Compound	Space group	Method	Volume [Å³/atom]	experimental value
UNTe	P4/nmm, #129	DFT (r2SCAN)	23.6	-
berndtite (tin(IV) sulfide)	P-3m1, #164	r2SCAN+D4	23.3	-
V5O6	P3112	DFT (r2SCAN)	10.1	-
VMoO5	P4/n	r2SCAN+U+rVV10	12.7	volume = 13.30 Å³/atom (diffraction)
Th2CSb	R-3m, #166	DFT (r2SCAN)	25.2	-
intermetallic NaCaPd6	P63/mmc, #194	DFT (r2SCAN)	16.5	-
Pt3In2	P63/mmc	DFT (r2SCAN)	18.9	-
iron aluminum molybdenum oxide (FeAl10Mo9O30)	P1, #1	r2SCAN+U	11.8	-
rubidium aluminate (RbAlO2)	Fd-3m, #227	DFT (r2SCAN)	16.1	volume = 15.47 Å³/atom (diffraction)
Hf2VMoSi2	P-4m2	DFT (r2SCAN)	16.2	-
intermetallic Fe7Rh2Ga	P4/mmm, #123	DFT (PBEsol)	11.9	-
titanium nitride (Ti4N3)	Cmmm, #65	DFT (r2SCAN)	10.7	-